Computed values

GGA-PBEsol predicts that the scandium lead zirconium oxide Sc₂PbZrO₆ (R32) has a hole conductivity effective mass (directional harmonic mean) of 2.958 m0.

PET-OMAD-S (machine-learned potential) predicts that Cd₅S₂SeTe₂ (I4̄m2) has an elastic modulus C44 of 20.97 GPa, a polycrystalline Poisson's ratio ν (Hill average) of 0.362, a v_L (polycrystal) of 3.550 km s⁻¹, a shear sound speed (polycrystalline) of 1.651 km s⁻¹ and an elastic Debye temperature θ_D of 180.2 K.

MACE-MPA-0 (machine-learned potential) gives HFeSe₂ (Pnnm) (+1.5% biaxial strain in the (100) plane) an average volume per atom of 15 Å³ per atom.

rigid-ion Morse (force field) gives SiGeO4 (Pmn21) an average volume per atom of 9 Å³ per atom.

PET-OMat-S (machine-learned potential) predicts that the tungsten molybdenum oxide WMoO₅ (C2/m) (C2/m order with 86% unlike pairs) has a shear sound speed (polycrystalline) of 3.461 km s⁻¹ and an elastic Debye temperature θ_D of 476.9 K.

PBE+U gives the sodium gadolinium iridium arsenide Na₃Gd₃IrAs₄ (P6₃mc) an a-axis length of 9.403 Å and a c lattice constant of 6.899 Å.

GGA-PBEsol predicts that the indium gold antimonide In₂Au₃Sb₅ (R3m) (remark: doubtful) has an average volume per atom of 31 Å³ per atom.

PET-OMat-S (machine-learned potential) gives Ta2Cr3CN4 (Amm2) (remark: without LO-TO splitting) a highest Γ-point phonon frequency of 725 cm-1.

GGA-PBE predicts that the tantalum tungsten selenide TaWSe₄ (P3̄m1) has a near-Fermi-level density of states (DOS, window half-width ≈ 0.4 eV) of 0.351 states/eV per atom.

When YAlO3 (Pnma) is measured, the size of the birefringence is 0.017 (single crystal, at 589 nm). When YAlO3 (orthorhombic distorted perovskite (Pbnm), Pnma) is measured, the electronic permittivity is 3.7 (single crystal, along c, 300 K, spectroscopic ellipsometry). When YAlO3 (orthorhombic, Pnma) is measured, the refractive index is 1.938 (single crystal, at 589 nm, birefringent). DFT-LDA predicts that YAlO3 (R-3) has a lowest zone-center optical phonon frequency (negative if imaginary) of 183.9 cm-1, an average high-frequency dielectric constant of 3.995, a static refractive index n(0) averaged over directions of 1.999 and an optical anisotropy Δn (n_e − n_o) of -0.041.

optB88-vdW gives intermetallic TiNbRu₂ (Fm3̄m) a formation energy from the elements of -0.5 eV per atom.

r2SCAN meta-GGA gives Mg₂OS (P6̄m2) (at 10 GPa) a calculated energy band gap of 1.7 eV.

RPBE gives ordered Sn₁.₅Ge₀.₅Pb (Imm2) a near-Fermi-level density of states (DOS, window half-width ≈ 0.2 eV) of 0.200 states/eV per atom.

r2SCAN meta-GGA predicts that SnSiO4 (P-3m1) (on the lattice of TiSiO4) has a calculated energy band gap of 3.0 eV.

GGA-PBE gives TaNbCN (P4/mmm) a formation energy from the elements of -0.8 eV per atom.

Experiment gives unstrained SiC (6-layer polytype, P63mc) a volume of 10.36 Å³/atom (diffraction). non-SCC DFTB (tight binding) gives 6H-SiC (P6₃mc) (+3% uniaxial strain along [0001]) an average volume per atom of 11 Å³ per atom.

PET-OMat-S (machine-learned potential) predicts that the platinum silver aluminum arsenide Pt₂Ag₂AlAs (P4mm) has an average volume per atom of 18 Å³ per atom.

As measured, Nb (Im-3m) has a volume of 18.07 Å³/atom (diffraction). GGA-PBE predicts that hcp Nb (P63/mmc) has an average volume per atom of 19 Å³ per atom.

GGA-PBE predicts that HgSO₄ (F4̄3m) has a calculated E_g (direct) of 1.680 eV.

GGA-PBE gives a sheet of WReS4 (+1% uniaxial strain in its plane, at right angles to a shortest lattice vector) a work function of 4.3 eV.

In experiments on unstrained BaTiO3 (R3m), the volume is 12.83 Å³/atom (diffraction). CHGNet 0.3.0 (machine-learned potential) gives the barium titanium oxide BaTiO₃ (Pm) (+0.5% biaxial strain in the (001) plane) an average volume per atom of 13 Å³ per atom.

Measurements on unstrained SrRuO3 (perovskite, Pnma) find an ordered moment of 1.4 μB (for Ru, neutron diffraction). WC gives tetragonal perovskite SrRuO₃ (I4/mcm) (+1.2% uniaxial strain along [100]) a near-Fermi-level density of states (DOS, window half-width ≈ 0.2 eV) of 0.547 states/eV per atom, a spin polarization near the Fermi level of -19.44 % and a largest on-site spin moment of 1.046 μ_B.

When HfO2 (P21/c) is measured, the highest zone-centre phonon is 773 cm⁻¹ (Raman scattering). r2SCAN meta-GGA predicts that tetragonal HfO₂ (remark: without LO-TO splitting) has a highest Γ-point phonon frequency of 687 cm-1.

GGA-PBE gives Cs₂Zn₃N₂Se (P6/mmm) (at 3 GPa) a (V − V_0)/V_0 of -11.31 %.